{"compound": "As2 La1 Li1 V1", "space_group": "Pmmm, No. 47", "method": "PET-OMat-S (machine-learned potential)", "shear modulus (Hill average) [GPa]": 44.01, "Young's modulus (Hill average) [GPa]": 108.9, "Poisson's ratio (Hill average)": 0.237, "longitudinal speed of sound in a polycrystal [km/s]": 4.689, "transverse speed of sound in a polycrystal [km/s]": 2.752, "elastic Debye temperature [K]": 335.7}
{"compound": "Ga1 In1 S1 Te1", "space_group": "Fmmm, No. 69", "system": "at 2 GPa", "method": "PBEsol", "calculated band gap [eV]": 0.00}
{"compound": "germanium selenide", "system": "atomically thin sheet, on the lattice of GeTe", "method": "HSEsol", "electron affinity [eV]": 4.51}
{"compound": "Cd1 Cs2 O6 Se2", "space_group": "R-3m, No. 166", "method": "PBE", "remark": "doubtful", "hole mass (harmonic mean over directions) [m_e]": 6.609}
{"compound": "Cd1 Mg1 S4 Zn2", "space_group": "P3m1, No. 156", "system": "+1.5% biaxial strain in the (0001) plane, other dimensions held", "method": "PBEsol", "mean electron effective mass [m_e]": 0.17}
{"compound": "CdI2-type MgBr2", "space_group": "P-3m1", "method": "PBE+D3(BJ)", "remark": "without LO-TO splitting", "highest zone-center phonon frequency [cm-1]": 303}
{"compound": "C8 Si7 Sn1", "space_group": "Cm, No. 8", "system": "-3% uniaxial strain along [001]", "method": "PBE", "lattice constant a [Å]": 21.41, "lattice constant b [Å]": 3.177, "lattice constant c [Å]": 5.306, "density [g/cm³]": 3.908, "mean distance to the nearest neighbour [Å]": 1.889, "shortest distance from Si to its first shell of neighbours [Å]": 1.812}
{"compound": "potassium hexafluorohafnate", "space_group": "C2/c, No. 15", "system": "+1% biaxial strain in the (001) plane", "method": "HSE06@PBE", "calculated smallest direct gap [eV]": 9.241}
{"compound": "Cl5 K1 Sn2", "space_group": "I4/mcm, No. 140", "system": "at 4 GPa", "method": "LDA", "volume [Å³/atom]": 22.0}
{"compound": "MgCo6Ga6", "space_group": "P6/mmm", "method": "PBE", "lattice constant a [Å]": 4.989, "lattice constant c [Å]": 8.096}
{"compound": "AlCoP2S6", "system": "sheet", "method": "PBEsol", "net magnetic moment [μB/atom]": 0.20}
{"compound": "Si", "space_group": "Ia-3", "method": "PBEsol", "transverse speed of sound in a polycrystal [km/s]": 4.839, "elastic Debye temperature [K]": 608.5, "measured": "Debye temperature = 517 K (polycrystal, calorimetric, low-temperature heat capacity); Si (Fd-3m): transverse speed of sound = 5.84 km/s (approximate, anisotropic)"}
{"compound": "Ge1 Si1", "space_group": "Cm, No. 8", "system": "-1.6% biaxial strain in the (010) plane", "method": "Tersoff (force field)", "remark": "without LO-TO splitting", "highest zone-center phonon frequency [cm-1]": 530, "measured": "Si0.5Ge0.5 (diamond-type random alloy, Fd-3m): highest zone-centre phonon = 490 cm⁻¹ (film, 300 K, Raman scattering)"}
{"compound": "Sn3GeTe4", "space_group": "Pm-3m", "method": "PBE", "formation energy [eV/atom]": -0.21}
{"compound": "Gd1 Nb6 Pb1 Sn4", "space_group": "R-3m, No. 166", "method": "PBE+U", "lattice constant a [Å]": 5.850, "lattice constant c [Å]": 52.19}
{"compound": "tantalum carbide", "space_group": "P63mc, No. 186", "method": "r²SCAN+SOC", "remark": "doubtful: it includes the strain energy of another functional's geometry", "formation energy [eV/atom]": -0.23, "measured": "TaC (Fm-3m): formation enthalpy = -34.6 kcal/mol (298 K)"}
{"compound": "TaMoS2Se2", "space_group": "P3m1", "system": "-0.75% biaxial strain in the (0001) plane", "method": "PBE+D3(BJ)", "density of states within about 0.2 eV of the Fermi level [states/eV per atom]": 0.434, "energy relative to the unstrained cell [meV/atom]": 1.797, "mean in-plane stress, positive in tension [GPa]": -1.829}
{"compound": "HfZr2SiS8", "space_group": "P-4m2", "method": "PBE", "density [g/cm³]": 4.407, "mean distance to the nearest neighbour [Å]": 2.476, "lattice constant a [Å]": 4.312, "lattice constant c [Å]": 13.08, "mean distance from the Si site to its 4 nearest neighbours [Å]": 2.422}
{"compound": "Ag3 Co1 Ni2", "space_group": "Cm, No. 8", "method": "PBEsol", "mean distance from the Ag site to its 14 nearest neighbours [Å]": 2.808}
{"compound": "Ag6 Cu1 Li1 O4", "space_group": "C2, No. 5", "system": "-1% biaxial strain in the (010) plane", "method": "MACE-MPA-0+D3(BJ) (machine-learned potential)", "remark": "doubtful", "energy relative to the unstrained cell [meV/atom]": 0.811, "mean in-plane stress, positive in tension [GPa]": -0.922}
{"compound": "InS", "system": "sheet, -0.75% uniaxial strain in its plane, at right angles to a shortest lattice vector", "method": "PBEsol", "electron affinity [eV]": 4.73}
{"compound": "Ag1 Bi2 Na1 O6", "space_group": "R3, No. 146", "system": "at 2 GPa", "method": "MACE-MPA-0 (machine-learned potential)", "volume [Å³/atom]": 14.1}
{"compound": "Ca2 Nb1 O6 Zr1", "space_group": "I4/m, No. 87", "method": "r2SCAN", "formation energy [eV/atom]": -3.25}
{"compound": "Ga3As2P", "space_group": "I-4m2", "method": "r2SCAN", "formation energy [eV/atom]": -0.47}